DFT results

We ran DFT-r2SCAN on TiTaAl6 (P4/mmm) (remark: doubtful: it includes the strain energy of another functional's geometry) and found that its E_form is -0.40 eV/atom.
When RuAg3 (Cmmm) is calculated with PET-OMat-S (machine-learned potential), the E_form is 0.34 eV/atom.
We ran PBE+D3 on PbSnO3 (Cmcm) (remark: doubtful: it includes the strain energy of another functional's geometry) and found that its E_form is -1.50 eV/atom.
When MgLa2TiO6 (P4/mmm) is calculated with PW91 (remark: doubtful: it includes the strain energy of another functional's geometry), the E_form is -3.26 eV/atom.
We ran vdW-DF-C09 on KLaHfBiO6 (F-43m) (remark: doubtful: it includes the strain energy of another functional's geometry) and found that its E_form is -2.53 eV/atom.
When NbZr3Si4 (Pmmm) is calculated with DFT-PBEsol, the E_form is -0.56 eV/atom.
We ran DFT-PBEsol on RuAl2 (I4/mmm) and found that its E_form is -0.66 eV/atom.
We ran DFT-PBEsol on Na2Br3 (R-3c) and found that its E_form is -1.17 eV/atom.
We ran rVV10 on PbSnCl6 (Pmma) and found that its E_form is -0.95 eV/atom.
We ran DFT-PBE on V2RuCoGe2 (Pmn21) and found that its E_form is -0.20 eV/atom.
We ran MACE-MPA-0 (machine-learned potential) on MoP (P63/mmc) and found that its E_form is -0.63 eV/atom.
We ran PET-OMat-S (machine-learned potential) on HfTiOs2As2 (Amm2) and found that its E_form is -0.51 eV/atom.
When Sr2CrMnO5 (Ima2) is calculated with PBE+U, the E_form is -2.58 eV/atom.
We ran PET-MAD-S 1.6+D3(BJ) (machine-learned potential) on LuAgPF (R3m) and found that its E_form is -1.74 eV/atom.
We ran DFT-PBEsol on CuZr (Cm) and found that its E_form is -0.15 eV/atom.
When HfSiO4 (Cmmm) is calculated with MS2 (remark: doubtful: it includes the strain energy of another functional's geometry), the E_form is -2.87 eV/atom. In the lab, HfSiO4 (I41/amd) shows a formation enthalpy of -2050 kJ/mol (powder, 298 K, drop solution calorimetry).
We ran PBE+D3(BJ) on AgO4I (I-42m) (remark: doubtful) and found that its E_form is -0.17 eV/atom.
We ran PW91 on InSn4 (Ccce) (remark: doubtful: it includes the strain energy of another functional's geometry) and found that its E_form is 0.13 eV/atom.
We ran revPBE on TiHfCN (P4/mmm) (remark: doubtful: it includes the strain energy of another functional's geometry) and found that its E_form is -1.19 eV/atom.
We ran DFT (LDA) on Nb2S5 (I4/mmm) and found that its E_form is -0.56 eV/atom.
We ran rev-vdW-DF2 on HfSi2 (P6/mmm) and found that its E_form is -0.15 eV/atom.
We ran DFT-PBE on V10BGe6 (P-31m) and found that its E_form is -0.43 eV/atom.
We ran PBE+U on Ba3MnTaO7 (Aea2) and found that its E_form is -3.08 eV/atom.
We ran PBE+U on SmV4Ni3O12 (C2/m) and found that its E_form is -2.25 eV/atom.
We ran DFT-PBEsol on Al2GaPAs2 (Imm2) and found that its E_form is -0.42 eV/atom.
When GdTl3 (Pm-3m) is calculated with DFT-PBE, the E_form is -0.25 eV/atom. When GdTl3 (Pm-3m) is measured, the formation enthalpy is -35.22 kcal/mol (AuCu3 type, 298 K, DTA).
When WMoSe6 (P4mm) is calculated with DFT-PBEsol, the E_form is 0.20 eV/atom.
When BaMnAu2 (P4/mmm) is calculated with DFT-PBE (remark: doubtful: it includes the strain energy of another functional's geometry), the E_form is -0.18 eV/atom.
When InB5N6 (R32) is calculated with DFT (LDA) (remark: doubtful: it includes the strain energy of another functional's geometry), the E_form is -0.97 eV/atom.
We ran PET-OMat-S (machine-learned potential) on a sheet of TaMoSe4 and found that its E_form is -0.74 eV/atom.
We ran DFT-PBE on Nd2Fe3MnGe4 (P-4m2) and found that its E_form is -0.45 eV/atom.
We ran MACE-MPA-0 (machine-learned potential) on Ta3SbO10 (P4mm) and found that its E_form is -2.50 eV/atom.